First-principles data

Compound; Space group; Theory; Result; experimental value
Zn₅Ca₃S₅Se₃; P3m1; GGA-PBEsol; formation energy from the elements -1.10 eV per atom; -
V5Mg; Cmmm; GGA-PBEsol; formation energy from the elements 0.22 eV per atom; -
Hg₃ZnTe₄; Amm2; HSE12s; calculated band gap 0.48 eV; -
barium yttrium tantalate (Ba₂YTaO₆); C2/m; WC; calculated direct band gap 3.469 eV; Ba2YTaO6 (Fm-3m): band gap = 4.6 eV (powder, diffuse reflectance)